Calculations on VNb2N3 (space group P-3m1) with PET-OMat-S (machine-learned potential) yield a formation enthalpy of -0.94 eV per atom.

With PBEsol, we obtain for FePtNi2 (space group Pmmm) an a-axis length of 2.600 Å, a lattice parameter b of 3.517 Å, a c lattice constant of 5.219 Å, a density ρ of 12.82 g/cm³, a nearest-neighbor distance averaged over all atoms of 2.496 Å and a smallest first-neighbour distance of nickel of 2.445 Å.

Calculations on ordered Al0.5In0.5N (space group P3m1) with HSE06@PBE yield a theoretical electronic band gap of 2.10 eV. When Al0.5In0.5N (alloy, wurtzite, P63mc) is measured, the optical gap is 2.56 eV (film, sputtered on sapphire, degenerate n-type 10^20-10^21 cm-3, Burstein-Moss shifted).

With LDA, we obtain for Li2AgAl (space group Fm-3m) (constrained to the Li2AgSn lattice) a bulk modulus K of 33 GPa.

With PBEsol, we obtain for ferroelectric sodium nitrite ([001] axis strained by +1.6%, remaining dimensions unchanged) a theoretical lowest direct bandgap of 2.562 eV. In the lab, unstrained NaNO2 (Imm2) shows an optical gap of 3.22 eV (77 K, optical absorption onset).

With HSE06, we obtain for BaSrHfPbO6 (space group P42/mmc) a theoretical electronic band gap of 3.19 eV.

Calculations on ordered GeS0.25Se0.5Te0.25 (space group Pm) with rev-vdW-DF2 yield a hole conductivity effective mass (directional harmonic mean) of 0.518 m_e.

With PBE, we obtain for LuFeC2 (space group Amm2) a net magnetization of 0.26 Bohr magnetons per atom.

With PBEsol, we obtain for KGaHg2 (space group F-43m) (constrained to the KIn2Ga lattice) a nearest-neighbor distance averaged over all atoms of 3.205 Å and an average of the 8 shortest interatomic distances from the Hg site of 3.205 Å.

With PBE, we obtain for VNiB2 (space group Pnma) an a-axis length of 5.851 Å, a lattice parameter b of 3.020 Å and a c lattice constant of 7.885 Å.

Calculations on SnO2 (space group P3121) with PBEsol yield an ε(0) of 8.4. Measurements on SnO2 (cassiterite, P42/mnm) find a static permittivity of 14 (natural mineral grains).

Calculations on Hg3STe2 (space group P3m1) with PBE+D3 yield a formation enthalpy of -0.10 eV per atom.